Calculated properties

According to r2SCAN, RuBe (Pm-3m) has a ΔHf of -0.16 eV per atom.
According to r²SCAN+rVV10, Tl2ReO2F4 (C2/m) has a volumetric mass density of 8.17 g/cm³, an energy above the lowest-energy combination of other phases of 29 meV per atom and a cohesion energy of 4.44 eV per atom.
According to r2SCAN, SrZn2 (P6/mmm) has a volumetric mass density of 4.84 g/cm³, an energy above the lowest-energy combination of other phases of -15 meV per atom, a cohesion energy of 1.83 eV per atom and a DOS(EF) of 0.70 per eV per atom.
According to HSE06, RaSnSe2 (Cm) has a calculated minimum vertical gap between the valence and conduction bands of 1.15 eV.
According to r²SCAN+U, La2Ni2O5 (Pbam) has a volume of 12.7 Å³ per atom.
According to PBE, TmB3O6 (R3) has a ΔHf of -2.64 eV per atom.
According to r²SCAN+rVV10, Hg2TeSe (P3221) has a volumetric mass density of 8.81 g/cm³, an energy above the lowest-energy combination of other phases of 14 meV per atom and a cohesion energy of 1.87 eV per atom.
At the r2SCAN level, lithium vanadium disulfide (LiVS2) (P-3m1) shows a volumetric mass density of 3.21 g/cm³, an energy above the lowest-energy combination of other phases of -29 meV per atom, a cohesion energy of 4.41 eV per atom and a DOS(EF) of 0.11 per eV per atom.
At the r2SCAN level, defect chalcopyrite cadmium indium telluride shows a magnetic moment per atom of 0.00 Bohr magnetons per atom.
At the r2SCAN level, Cr3ReO7F (Amm2) shows a volumetric mass density of 6.39 g/cm³, an energy above the lowest-energy combination of other phases of 25 meV per atom and a cohesion energy of 5.49 eV per atom.
According to r²SCAN+U, dicalcium ferrite (Ca2Fe2O5) (C2/c) has a volumetric mass density of 4.19 g/cm³. In experiments on Ca2Fe2O5 (Pnma), the density is 4.02 g/cm³ (single crystal, X-ray density, X-ray diffraction).
At the r²SCAN+U level, Na2La3Fe3O12 (P1) shows a volume of 11.8 Å³ per atom.
At the PBE0 level, CsRb2F6 (C2/m) shows a magnetic moment per atom of 0.11 Bohr magnetons per atom.
At the HSE06 level, K2NiF6 (Fm-3m) shows a ΔHf of -2.35 eV per atom. When it is measured, the formation enthalpy is -1963 kJ/mol, or -2.261 eV per atom (at 298 K, by solution calorimetry).
At the r²SCAN+rVV10 level, SrThTe2 (R-3m) shows a volumetric mass density of 7.15 g/cm³, an energy above the lowest-energy combination of other phases of 132 meV per atom and a DOS(EF) of 0.62 per eV per atom.
At the r2SCAN level, BaTc2As2 (I4/mmm) shows a ΔHf of -0.63 eV per atom.
According to r²SCAN+rVV10, Li3CrF6 (P21/c) has a volume of 9.4 Å³ per atom.
At the PBE level, LiCeTl4 (P-3m1) shows a volume of 27.6 Å³ per atom.
At the r²SCAN+D4 level, C6H3N2Br5 (P1) (no spin) shows a volume of 18.6 Å³ per atom.
At the r2SCAN level, Fe2CoSi (P-43m) shows a magnetic moment per atom of 1.42 Bohr magnetons per atom. As measured, Fe2CoSi (F-43m) has a saturation moment per atom of 1.3 μB (polycrystal, 1.8 K, SQUID magnetometry).
According to r2SCAN, LiMoN2 (R3m) has a volumetric mass density of 5.65 g/cm³, an energy above the lowest-energy combination of other phases of 41 meV per atom, a cohesion energy of 4.82 eV per atom and a DOS(EF) of 0.60 per eV per atom.
According to r²SCAN+rVV10, CsCaBi (P4/nmm) has a bulk modulus of 18 GPa.
At the PBE level, Cs2SiSe4 (C2/m) shows a magnetic moment per atom of 0.00 Bohr magnetons per atom.
According to HSE06, Be3Ga2B2S9 (P1) has a calculated minimum vertical gap between the valence and conduction bands of 3.55 eV.
According to r2SCAN, KBeB2N3 (R-3c) has a volume of 13.5 Å³ per atom.
At the HSE06 level, Pb2Au4SeS3 (C2) shows a calculated minimum vertical gap between the valence and conduction bands of 2.02 eV.
At the DD-r²SCANH with spin-orbit coupling level, ilmenite-type TlSbO3 shows a calculated band gap of 4.02 eV.
According to PBE, InAlO3 (Pnma) has a bulk modulus of 192 GPa.
At the r2SCAN level, LuFe4Sn (F-43m) shows a maximum local moment m_max of 2.88 μB, a magnetization of 1.33 T, a magnitude of the spin polarization at the Fermi level of 25 % and an energy of the lowest non-ferromagnetic order relative to the ferromagnetic state of 29.2 meV per magnetic atom.
At the r2SCAN level, TiWBe4B4 (Cmmm) shows a ΔHf of -0.38 eV per atom.
According to r2SCAN, KLuHgF6 (P-6) has a volumetric mass density of 7.51 g/cm³.
According to r²SCAN+U, La2Ti3O9 (I4mm) has a volumetric mass density of 5.05 g/cm³ and an energy above the lowest-energy combination of other phases of 161 meV per atom.